Computed values

According to r2SCAN, Be3Te4Zn (P-43m) has a theoretical bandgap energy of 2.26 eV.
According to DD-RSH-CAM with spin-orbit coupling, K2O6SbTa (R3) has a theoretical bandgap energy of 6.46 eV.
According to HSE06, AsIn3Te3 (Cm) has a theoretical bandgap energy of 0.45 eV.
According to optB86b-vdW, ordered Ge0.625Si0.375S2 (P1) has a theoretical bandgap energy of 1.55 eV.
According to HSE06, K2Mg4SiAs2 (I4/mmm) has a theoretical bandgap energy of 1.50 eV.
According to r2SCAN+rVV10, lead palladium oxide (Pccm) has a theoretical bandgap energy of 0.13 eV.
At the r2SCAN level, InNi3Sn2 (P6/mmm) shows a theoretical bandgap energy of 0.00 eV.
At the r2SCAN level, AlAsIrO3Sr2 (P4/nmm) shows a theoretical bandgap energy of 0.00 eV.
At the HSE06 level, 8H-silicon carbide (P63mc) shows a theoretical bandgap energy of 2.65 eV. When it is measured, the band gap is 2.86 eV (8H, indirect, exciton gap).
At the G0W0 with spin-orbit coupling level, CaMgSe2 (R-3m) shows a theoretical bandgap energy of 4.26 eV.
According to r2SCAN+rVV10, As4CdGe2Zn (I-4) has a theoretical bandgap energy of 0.38 eV.
According to r2SCAN, Al2B8Co7Fe2 (Imm2) has a theoretical bandgap energy of 0.00 eV.
At the TASK level, GaInS2Se3 (Cc) shows a theoretical bandgap energy of 2.24 eV.
At the DD-r2SCANH with spin-orbit coupling level, AlGaSe3 (Pnma) shows a theoretical bandgap energy of 3.17 eV.
At the r2SCAN level, Ge2Re4Si5 (P-4c2) shows a theoretical bandgap energy of 0.71 eV.
At the HSE06 level, Cs3NbTe4 (Pnma) shows a theoretical bandgap energy of 2.08 eV.
According to r2SCAN, ZnGeTeO6 (P42nm) has a theoretical bandgap energy of 1.50 eV.
At the r2SCAN+U level, natrotantite (Na2O11Ta4) (no spin) shows a theoretical bandgap energy of 4.01 eV. In experiments on Na2O11Ta4 (R-3c), the band gap is 4.3 eV (powder).
At the r2SCAN level, TiAl5 (Cmmm) shows a theoretical bandgap energy of 0.00 eV.
According to HSE06, Rh3IrP4Te4 (R3) has a theoretical bandgap energy of 1.27 eV.
At the HSE06+D3 level, BiAsO3 (P21/c) shows a theoretical bandgap energy of 3.62 eV.
At the HSE06 level, lithium niobate-type zinc metagermanate shows a theoretical bandgap energy of 3.71 eV.
According to HSE06+D3, β-selenium(IV) oxide has a theoretical bandgap energy of 5.30 eV.
At the r2SCAN level, montroydite (mercury(II) oxide) shows a theoretical bandgap energy of 1.62 eV. In experiments on it, the band gap is 1.9 eV (montroydite).
At the evGW0 level, AgBeHgInTe4 (I-4) shows a theoretical bandgap energy of 1.17 eV.
At the r2SCAN level, Cu11GeSe16Zn4 (R3m) shows a theoretical bandgap energy of 0.00 eV.
At the r2SCAN level, Ag8Ba (Cmmm) shows a theoretical bandgap energy of 0.00 eV.
At the r2SCAN level, Be2AlNbO6 (R-3) shows a theoretical bandgap energy of 3.65 eV.
According to HSE06, GeO4Pt (Fdd2) has a theoretical bandgap energy of 2.81 eV.
According to HSE06, AuGaO2 (R-3m) has a theoretical bandgap energy of 1.05 eV.
At the r2SCAN level, AlAu2Sr (Pnma) shows a theoretical bandgap energy of 0.00 eV.
At the HSE06 level, RuWN2 (P63/mmc) shows a theoretical bandgap energy of 0.00 eV.